## Tl2CO3 (P6_3/mcm)
rSCAN results
V/N: 16.6 Å³ per atom

## TaMoSe4, 2D sheet
PBEsol results
N(E) within ~0.2 eV of EF: 0.603 states/eV per atom

## fluorite-type CoSi2 (Fm-3m), ε_biax = -1.2% in the (001) plane
r2SCAN results
remark: without LO-TO splitting
highest Γ-point phonon frequency: 357 cm-1

## HfWN2 (P-6m2)
LDA results
formation energy per atom: -1.46 eV/atom

## GeSi5C6 (Cm), in the PbSi5C6 lattice
GLLB-SC results
remark: doubtful
CBM effective mass: 0.32 m_0

## Ti5Te4 (I4/m), at 4 GPa
PBE results
unit-cell edge length a: 10.05 Å
lattice parameter c: 3.650 Å
density ρ: 6.754 g/cm3
average nearest-neighbor distance ⟨dNN⟩: 2.763 Å
d_min(Ti–first shell): 2.745 Å
distance from titanium to the furthest atom in its first coordination sphere: 2.914 Å
expt.: Ti5Te4 (Ti5Te4 type, I4/m) at ambient pressure: a = 10.16, c = 3.77 Å

## cubic CdTe, in the HgTe lattice
PET-OMat-S (machine-learned potential) results
bulk modulus K: 31 GPa
expt.: unstrained CdTe (F-43m): bulk modulus = 42.4 GPa

## HfZrCl4F4 (P2)
PBE+D3(BJ) results
formation energy per atom: -2.77 eV/atom

## Pb2SSe (R-3m), initial space group R-3m
BLYP results
V/N: 31.0 Å³ per atom

## HfMoZrWO8 (P2)
r2SCAN results
remark: doubtful: it includes the strain energy of another functional's geometry
formation energy per atom: -2.80 eV/atom

## LiPtCd2 (Fm-3m), on the lattice of LiPtIn2
PBEsol results
average nearest-neighbor distance ⟨dNN⟩: 2.817 Å
⟨d⟩ from the Cd site to its 8 NNs: 2.817 Å

## In2Ga2N3Sb (Amm2)
PET-OMAD-S (machine-learned potential) results
bulk modulus K: 79 GPa

## 6H-SiC (P63mc), started as P63mc
Tersoff (force field) results
V/N: 10.1 Å³ per atom
expt.: volume = 10.36 Å³/atom (6-layer polytype, diffraction)

## Sn4Ge2Se3Te3 (P3m1), +2.25% shear strain between [0001] and [11-20]
r2SCAN+rVV10 results
remark: doubtful: the gap is so narrow that the bands may be crossed or inverted
calculated direct band gap: 0.069 eV

## Pb3V4O13 (R3m)
PBE+U results
unit-cell edge length a: 7.207 Å
lattice parameter c: 17.92 Å

## YScInN3 (I4mm), ε_biax = +2% in the (100) plane
r2SCAN results
V/N: 13.4 Å³ per atom

## Li3Ga3VO8 (C2/m)
PBE+U results
formation energy per atom: -2.30 eV/atom

## TiMo (R-3m)
PBE results
V/N: 16.3 Å³ per atom

## Mg3Cd2Zn3S8 (Cmm2), in the Mg3Cd2Zn3Se8 lattice
r2SCAN results
average nearest-neighbor distance ⟨dNN⟩: 2.520 Å
⟨d⟩ from the S site to its 4 NNs: 2.549 Å

## KCaCO3F (P-6m2), ε_biax = +2% in the (0001) plane
r2SCAN results
remark: doubtful
hole effective mass (harmonic mean over directions): 1.630 m_0

## Mn2NiO3 (P-3m1), uniaxially strained by -2.4% along [0001]
CHGNet 0.3.0 (machine-learned potential) results
V/N: 10.7 Å³ per atom

## Li2BiNbO6 (R-3)
PBE0@PBE results
calculated E_gap: 3.39 eV

## La3Al (P6_3/mmc), in the Ce3Al lattice
PBE results
average nearest-neighbor distance ⟨dNN⟩: 3.145 Å
⟨d⟩ from the La site to its 12 NNs: 3.331 Å

## NiAgCu2 (P2), ε_biax = +4.5% in the (001) plane
PBEsol results
N(E) within ~0.2 eV of EF: 0.546 states/eV per atom
ΔE vs. the undeformed cell: 39.95 meV atom⁻¹
mean in-plane stress σ∥ (positive = tensile): 10.13 GPa

## HfNb7C2N6 (Pmm2), ε_biax = -2.4% in the (100) plane
PBE results
V/N: 10.6 Å³ per atom

## Cs2FCl (P4/mbm)
vdW-DF-C09 results
frequency of the lowest Γ-point optical mode (negative values denote imaginary frequencies): 17.36 cm-1

## AlHf2TaO8 (I-4)
MACE-MPA-0 (machine-learned potential) results
V/N: 10.7 Å³ per atom

## Hf5C2N3 (R-3m)
PBE results
V/N: 12.1 Å³ per atom

## PbS (P6_3mc)
PBEsol results
remark: doubtful: it includes the strain energy of another functional's geometry
energy relative to the Cmcm phase: 30.26 meV atom⁻¹

## L12 AuNi3
EAM (force field) results
remark: without LO-TO splitting
highest Γ-point phonon frequency: 249 cm-1

## Ag5CoSn2 (Pmm2)
r2SCAN+rVV10 results
N(E) within ~0.2 eV of EF: 0.501 states/eV per atom

## GeSi3 (P-6m2), ε_biax = +1.5% in the (11-20) plane
PBEsol results
ΔE vs. the undeformed cell: 5.728 meV atom⁻¹
mean in-plane stress σ∥ (positive = tensile): 2.915 GPa